DFT results

Crystal; Symmetry; System; Method; Remark; Result; measured
cadmium diarsenide; I4_122; silver substitutional on cadmium (AgCd), 1 out of 8; MACE-MPA-0 (machine-learned potential); -; substitutional energy 0.50 eV; -
In3AlGa2N6; P31m; -; PET-OMat-S (machine-learned potential); -; "Voigt–Reuss–Hill shear modulus 76.79 GPa; polycrystalline Young's modulus (Hill) 194.5 GPa; ω_max(Γ) of the simulation cell 675.4 cm^-1; energy of mixing ΔE_mix (reference states: InGaN2 and InAlN2, both in space group P3m1) -1.181 meV per atom; ν_VRH 0.267; calculated Vickers hardness (empirical relation) 11.60 GPa"; -
Hf2TiCN2; P3m1; (11-20) surface, 9.5 Å film; DFT-r2SCAN; -; specific surface energy 3.25 J/m^2; -
SnSiO4; Cmmm; bismuth substitutional on tin (BiSn), 1 out of 4; DFT-PBEsol; -; substitutional energy 3.44 eV; -
PtSeTe; P3m1; neutral selenium vacancy defect (VSe), calculated in a cell of 27 atoms; rev-vdW-DF2; -; density of states N(E) averaged over approximately E_F ± 0.4 eV 0.375 states/eV per atom; -
HfPtS2Se2; Pm; 2D sheet, 2L; rev-vdW-DF2; -; "average nearest-neighbor distance ⟨d_NN⟩ 2.483 angstrom; distance between the outermost atomic planes 9.245 angstrom; average layer spacing d_avg 5.955 angstrom"; -
W6C5; C2/m; (110)-oriented surface, thickness t = 8.7 Å; DFT-r2SCAN; -; vacuum work function 4.30 eV; -
AgAlTe2; R-3m; neutral Li interstitial, 28-atom cell, from the pure elements; RPBE; doubtful: it includes the strain energy of another functional's geometry; formation energy -0.56 eV; -
orthorhombic zinc monoarsenide; -; (010)-oriented surface, thickness t = 7.3 Å; PW91; -; electron affinity χ 3.87 eV; -
MnFeGe4; I422; -; DFT-PBEsol; -; total magnetic moment per atom 0.41 μB per atom; -
orthorhombic tin monosulfide; Pnma; -; PET-OMat-S (machine-learned potential); -; V/N 25.7 A^3/atom; volume 24.19 Å³/atom (diffraction)
C; Fd-3m; (111) surface, 8.2 Å film, hydrogen-capped; DFT-PBEsol; -; electron affinity χ 0.82 eV; -
LiGaS2; P3m1; (11-20) surface, 3.8 Å film; PBE0@PBE; -; valence band maximum below the vacuum level 7.72 eV; -
SrMg2N2; P-3m1; (11-20)-oriented surface, thickness t = 7.3 Å; DFT-HSE06; -; electron affinity χ 2.40 eV; -
Ga4Se3S; P3m1; carbon substitutional on gallium (CGa) (site 2 of 4), 1 out of 16; MACE-MPA-0 (machine-learned potential); doubtful: it includes the strain energy of another functional's geometry; substitutional energy 4.24 eV; -
MnCoGe; P6_3/mmc; (11-20)-oriented surface, thickness t = 4.0 Å; DFT (LDA); -; "density of states N(E) averaged over approximately E_F ± 0.2 eV 0.877 states/eV per atom; spin polarization near E_F -16.17 %; largest atomic spin magnetic moment 3.197 μB"; -
full-Heusler TiRu2Al; -; platinum substitutional on ruthenium (PtRu), 1 out of 16; DFT-PBE; doubtful; density of states N(E) averaged over approximately E_F ± 0.4 eV 0.607 states/eV per atom; -
rock-salt PbTe; Fm-3m; -; DFT-PBEsol; -; a 6.439 angstrom; a = 6.442 Å (rocksalt, single crystal, 150 K, single-crystal x-ray diffraction)
InGa4AlP6; P3m1; Fe substituting for Ga (site 1 of 4), 1 in 12; DFT-r2SCAN; -; "net μ_spin per cell 4.999 μB; largest atomic spin magnetic moment 3.560 μB"; -
Ru3Ag; P4/mmm; (110)-oriented surface, thickness t = 5.7 Å; DFT-PBEsol; -; specific surface energy 2.59 J/m^2; -
Pb2SnSe2Te; I4/mmm; -; DFT (LDA); -; formation energy from the elements -0.43 eV per atom; -
stranskiite (CuZn2As2O8); -; -; DFT-r2SCAN; -; largest atomic spin magnetic moment 0.688 μB; -
Cs3BrI2; Cmmm; (100) surface, 15.7 Å film; PBE+D3(BJ); -; electron affinity χ 0.89 eV; -
cadmium antimonide; Pbca; (001)-oriented surface, thickness t = 13.1 Å; DFT (LDA); -; valence band maximum below the vacuum level 4.64 eV; -
θ-Al2Cu; I4/mcm; -; DFT (LDA); -; "a 5.948 angstrom; c lattice constant 4.791 angstrom"; a = 6.066, c = 4.874 Å (θ (tetragonal))
ZrMoN2; P-6m2; neutral C interstitial, 32-atom cell; DFT-PBE; -; density of states N(E) averaged over approximately E_F ± 0.4 eV 0.429 states/eV per atom; -
wurtzite BP; P63mc; neutral Cu interstitial, 36-atom cell, P-rich; PBE+D4; doubtful: it includes the strain energy of another functional's geometry; formation energy 4.69 eV; -
Cu2ZrP2; P-3m1; (0001) surface, 12.2 Å film; DFT-PBEsol; -; specific surface energy 0.81 J/m^2; -
Fe3CoPdNi; Amm2; (010)-oriented surface, thickness t = 5.3 Å; DFT (LDA); -; vacuum work function 5.06 eV; -
SiSn; Imm2; neutral silicon vacancy defect (VSi) (site 3 of 3), supercell of 30 atoms, under silicon-rich conditions; DFT-r2SCAN; -; formation energy 1.08 eV; -
wurtzite InAs; P63mc; (10-10) surface, 11.2 Å film; HSE06+D3(BJ); -; calculated E_g^dir 1.201 eV; InAs (wurtzite, P63mc): band gap 0.48 eV (nanostructure, 10 K, polarized photocurrent spectroscopy)
SrCu2O3; Cmmm; (100)-oriented surface, thickness t = 3.9 Å; DFT-r2SCAN; doubtful: the gap is so narrow that the bands may be crossed or inverted; calculated band gap 0.10 eV; -